Computed values

formula & symmetry & system & functional & remark & result & lab value \\
\hline
Sr$_3$Hf$_2$SnO$_9$ & P4/mmm & - & DFT-r2SCAN & - & m$_e$* 0.43 mₑ & - \\
InSc$_2$AlN$_4$ & P3m1 & - & MACE-MPA-0 (machine-learned potential) & - & enthalpy of formation -1.1 eV per atom & - \\
TaNb$_4$CN$_4$ & Amm2 & - & DFT-r2SCAN & - & lattice parameter a 2.872 angstrom; length of lattice vector b 2.971 angstrom; c lattice constant 25.71 angstrom; density 9.395 g/cm^3; nearest-neighbor distance averaged over all atoms 2.225 angstrom; min. Ta–1NN distance 2.195 angstrom & - \\
ordered MgTe0.25Se0.25S0.5 & Cm, No. 8 & - & revPBE & - & min. optical phonon freq. at Γ (imag. as negative) 50.57 1/cm & - \\
MgSe2O5 & C2/c & +2.4% uniaxial strain along [001] & DFT-PBEsol & - & maximum first-shell bond length around magnesium 2.119 angstrom; average strain perpendicular to the loading direction -0.460 % & - \\
copper monoselenide & Fm-3m & - & revTPSS & - & mean density of states in a window of roughly ±0.2 eV centred on E$_F$ 0.502 states/eV per atom; ⟨v$_F$⟩ 8.422 10⁵ m/s; ΔE relative to P63/mmc -37.32 meV atom⁻¹ & - \\
MgSn$_3$ & P6$_3$/mmc & - & DFT-PBEsol & - & enthalpy of formation -0.1 eV per atom & - \\
CSi$_3$ & P3m1 & ε_[0001] = +2.4%, uniaxial & PET-OMAD-S (machine-learned potential) & - & mean atomic volume 15 Å^3/atom & - \\
Pb$_5$CdSe$_6$ & C2/m & - & GFN1-xTB (tight binding) & without LO-TO splitting & highest optical phonon frequency at Γ 176 1/cm & - \\
MnNiSb & F-43m & lattice parameters set to MnPtSb values & DFT-r2SCAN & - & min. optical phonon freq. at Γ (imag. as negative) 131.0 1/cm & - \\
GaAl$_4$P$_4$As & R3m & at 2 GPa & DFT-r2SCAN & - & harmonic mean of the directional hole effective masses 0.351 mₑ & - \\
Cd$_4$SSe$_2$Te & Cm & ε_[010] = -2%, uniaxial & AM05 & - & m$_e$* 0.06 mₑ & - \\
Ba2ZrTiO6 & Fm-3m & at 5 GPa & DFT (LDA) & - & calculated electronic band gap 2.3 eV & Ba2ZrTiO6 (alloy, Pm-3m) at ambient pressure: band gap 3.3 eV (diffuse reflectance) \\
titanium orthosilicate & F-43m & - & DFT-PBE & doubtful & min. optical phonon freq. at Γ (imag. as negative) 23.01 1/cm & - \\
K2TaSbO6 & Fm-3m & - & DFT-r2SCAN & - & m$_e$* 0.36 mₑ & - \\
TiTaO$_4$ & I-4m2 & - & DFT-r2SCAN & doubtful: it includes the strain energy of another functional's geometry & enthalpy of formation -3.1 eV per atom & - \\
CdZn3SO3 & Pm & +0.75% biaxial strain in the (001) plane & DFT-PBEsol & - & mean atomic volume 15 Å^3/atom & - \\
Zr4Al2CO & P-31m & - & DFT-PBEsol & - & mean atomic volume 16 Å^3/atom & - \\
zinc germanium dinitride & P3m1 & +0.8% (10-10) biaxial strain & DFT-PBE & - & mean atomic volume 12 Å^3/atom & unstrained ZnGeN2 (Pna21): volume 11.40 Å³/atom (diffraction) \\
Bi$_2$SbAsSe$_3$Te$_3$ & - & isolated sheet, under an in-plane biaxial strain of +2% & DFT-PBEsol & - & nearest-neighbor distance averaged over all atoms 2.830 angstrom; thickness t measured between outermost atomic centres 7.165 angstrom; min. Bi–1NN distance 2.844 angstrom; maximum first-shell bond length around bismuth 3.248 angstrom & - \\
Li2SnWS6 & R3 & - & HSEsol & - & calculated smallest direct gap 1.199 eV & - \\
LaYAl$_2$S$_6$ & R32 & +2.4% (0001) biaxial strain & CHGNet 0.3.0 (machine-learned potential) & - & energy difference ΔE with respect to the unstrained lattice 8.436 meV atom⁻¹; direction-averaged in-plane stress σ$_{ip}$ (positive for tension) 2.661 GPa & - \\
TaTi$_2$PdSi$_4$ & Pmmm & - & DFT-PBEsol & - & mean atomic volume 14 Å^3/atom & - \\
YSeH & P-6m2 & +2.4% uniaxial strain along [11-20] & PET-OMAD-S+D3(BJ) (machine-learned potential) & - & min. optical phonon freq. at Γ (imag. as negative) 201.2 1/cm & - \\
hcp thallium metal & - & -1% (0001) biaxial strain & DFT-PBE & doubtful: the k-mesh, or the interpolation on it, may be too coarse & c lattice constant 5.593 angstrom; density 10.93 g/cm^3; nearest-neighbor distance averaged over all atoms 3.478 angstrom; min. Tl–1NN distance 3.478 angstrom; lattice strain perpendicular to the (0001) planes 0.638 % & unstrained Tl (hcp, P63/mmc): density 11.85 g/cm³ (298 K); unstrained Tl (α, hcp, P63/mmc): a = 3.456, c = 5.524 Å \\
NaMn$_6$TlO$_{12}$ & P2 & - & PBE+U & - & enthalpy of formation -1.8 eV per atom & - \\
trizinc diantimonide & Pn-3m & - & DFT-r2SCAN & - & mean atomic volume 25 Å^3/atom & - \\
GeSb$_2$Se$_4$ & - & isolated sheet, uniaxial strain ε$_{yy}$ = -1%, y in-plane and ⊥ shortest lattice vector & DFT-r2SCAN & doubtful & electron affinity (EA) 4.6 eV & - \\
ordered Hf$_{0.75}$Ti$_{0.25}$O$_2$ & Amm2 & lattice parameters set to Hf$_3$ZrO$_8$ values & DFT-PBEsol & doubtful & harmonic mean of the directional hole effective masses 1.583 mₑ & - \\
ordered W$_{0.25}$Mo$_{0.75}$S$_2$ & Pmm2 & - & vdW-DF-C09 & doubtful: it includes the strain energy of another functional's geometry & enthalpy of formation -1.3 eV per atom & - \\
Ag$_3$In$_3$Sn$_2$ & Pmm2 & - & DFT-PBEsol & doubtful: it includes the strain energy of another functional's geometry & enthalpy of formation 0.1 eV per atom & - \\
gadolinium scandium oxide & Pnma & +2% (001) biaxial strain & LAK & - & net magnetic moment μ 1.4 Bohr magnetons per atom & - \\